Simulation summary

Within optB86b-vdW, LaFe2Ge2 (I4/mmm) (+1.6% strain along [100], no Poisson relaxation) is found to have a theoretical band gap of 0.00 eV. In the lab, unstrained LaFe2Ge2 (I4/mmm) shows a band gap of 0 eV (a metal, no gap).
Within optB88-vdW, palladium monogermanide (P213) (under 5 GPa) is found to have a theoretical band gap of 0.00 eV.
MgHg6Te7 (R3m) (+1.6% axial strain in the [0001] direction) was studied in PBEsol+D3(BJ), where its theoretical band gap equals 0.00 eV.
Within DD-RSH-CAM, Sn2Pb2S2TeSe (Pm) is found to have a theoretical band gap of 0.94 eV.
Within HSE06, RbYO2 (P63/mmc) is found to have a theoretical band gap of 5.34 eV.
TlInS (Cmcm) was studied in HSE06, where its theoretical band gap equals 0.00 eV.
Within HSE06+D3(BJ), NSe2O (P-1) (under 0.5 GPa) is found to have a theoretical band gap of 1.57 eV.
Within HSE06, LaHfNbO6 (P-31c) is found to have a theoretical band gap of 5.41 eV.
Within HSE06, YAlN2 (P3m1) (-0.5% (10-10) biaxial strain) is found to have a theoretical band gap of 2.88 eV.
Within PBEsol, cubic perovskite potassium tantalate (+2% strain along [111], no Poisson relaxation) is found to have a theoretical band gap of 2.06 eV. When unstrained KTaO3 (Pm-3m) is measured, the band gap is 3.42 eV.
Within HISS, InGa4As3Sb2 (R3m) (remark: doubtful) is found to have a theoretical band gap of 0.38 eV.
Within N12, Pb3Sn3S4Se2 (P3m1) (+1% axial strain in the [0001] direction) is found to have a theoretical band gap of 0.32 eV.
Within HSE06+D3(BJ), ZrSn2S4Se2 (P3m1) is found to have a theoretical band gap of 1.18 eV.
Within PBEsol+SOC, GaB3Sb4 (Pmm2) is found to have a theoretical band gap of 0.00 eV.
Within HSE06, L12 ScRh3 is found to have a theoretical band gap of 0.00 eV.
Within r2SCAN+D3(BJ)-ATM, palmierite-type Ba3Nb2O8 is found to have a theoretical band gap of 5.29 eV.
ordered GaTe0.5S0.5 (P63mc) (under 3 GPa) was studied in DD-r2SCANH, where its theoretical band gap equals 1.44 eV.
bismuth antimonate (Cmc21) was studied in HSE06, where its theoretical band gap equals 3.72 eV.
V2MoO8 (Cmm2) (+1% axial strain in the [001] direction) was studied in HSE06 (remark: doubtful: it relaxed to a cell whose proportions differ from the given one's by over 8%), where its theoretical band gap equals 2.68 eV.
InGa2Al2P5 (Imm2) was studied in r2SCAN+D3(BJ)-ATM, where its theoretical band gap equals 1.72 eV.
Within RS-DDH, InGa3P2As2 (P3m1) (at 1 GPa) is found to have a theoretical band gap of 1.27 eV.
Within HSE06, HgZn2CdSSe3 (Cm) is found to have a theoretical band gap of 1.31 eV.
ordered BeS0.5Se0.5 (P-4m2) (-1.6% axial strain in the [110] direction) was studied in HSE06, where its theoretical band gap equals 3.31 eV.
Within LDA, CsRbZn2As2 (P-3m1) (remark: doubtful: the gap is so narrow that the bands may be crossed or inverted) is found to have a theoretical band gap of 0.12 eV.